Computed values

| Compound | Symmetry | System | Method | Remark | Work function [eV] | lab value |
|---|---|---|---|---|---|---|
| C54 titanium digermanide (0 0 1) | Fddd, no. 70 | 10.9 Å film | PBE | - | 3.83 | - |
| Ta$_2$NbC$_3$ (0 0 1) | Immm, no. 71 | 14.3 Å film | PBEsol | - | 4.32 | - |
| HfTiN2 | Pmmn | (001) surface, 5.3 Å film | PBE | - | 3.77 | - |
| VMoN2 | P-3m1 | (10-10) surface, 4.8 Å film | PBE | - | 4.56 | - |
| PbBi$_2$Te$_4$ | R3m, no. 160 | nanosheet, 2 layers | rev-vdW-DF2 | doubtful | 5.69 | - |
| WC-type molybdenum monophosphide (11$\bar{2}$0) | - | 9.6 Å film | PBEsol | - | 4.61 | - |
| C (carbon) | R$\bar{3}$m, no. 166 | nanosheet, 4 layers | r2SCAN+rVV10 | doubtful | 4.35 | C (monolayer graphene, P63/mmc): work function = 4.62 eV (monolayer, photoemission low kinetic energy cutoff) |
| AlB2-type lutetium diboride (11$\bar{2}$0) | - | 6.4 Å film | rev-vdW-DF2 | - | 3.78 | - |
| MnNbAs2 | P-3m1 | (10-10) surface, 6.2 Å film | PBE | - | 4.76 | - |
| δ-tungsten mononitride (11$\bar{2}$0) | P$\bar{6}$m2, no. 187 | 10.0 Å film | PBEsol | - | 4.53 | WN (phase not stated): work function = 5 eV (capacitor top electrode material) |
| SnCSi (11$\bar{2}$0) | P3m1, no. 156 | 5.5 Å film | PBEsol | - | 4.76 | - |
| SrSi2 | P-3m1 | (11-20) surface, 7.9 Å film | PBEsol | - | 3.54 | - |
| WSiGe | Pmmn | (010) surface, 8.1 Å film | PBEsol | - | 4.53 | - |
| Ta (tantalum metal) | - | (110)-oriented film, about 14 Å thick | r2SCAN | - | 4.87 | - |
| MgGaN (1 0 0) | P4/nmm, no. 129 | 4.8 Å film | PBEsol | doubtful | 4.17 | - |
| Co$_2$PdNi (1 1 0) | Pmmm, no. 47 | 4.2 Å film | PBEsol | - | 5.16 | - |
| WTiO$_4$ (0 1 0) | Cmmm, no. 65 | 6.9 Å film | vdW-DF-C09 | - | 5.12 | - |
| Ga$_2$Cu | - | (110)-oriented film, about 10 Å thick, with Pt for the outermost Ga | LDA | - | 5.26 | - |
| TaNbN$_2$ (11$\bar{2}$0) | P$\bar{6}$m2, no. 187 | 7.4 Å film | PBE | - | 4.08 | - |
| 1T-titanium(IV) selenide | - | nanosheet, 4 layers | rSCAN | - | 5.55 | - |
| YSc$_2$N$_3$ (10$\bar{1}$0) | P$\bar{3}$m1, no. 164 | 11.3 Å film | r2SCAN | - | 3.60 | - |
| AlW$_2$ (0 0 1) | Fmmm, no. 69 | 6.5 Å film | PBEsol | - | 5.71 | - |
| B1 hafnium mononitride (0 0 1) | - | 11.3 Å film | r2SCAN | - | 2.11 | HfN (Fm-3m): work function = 3.7 eV |
| B20 iron monosilicide (0 0 1) | - | 8.8 Å film | LDA | - | 4.61 | - |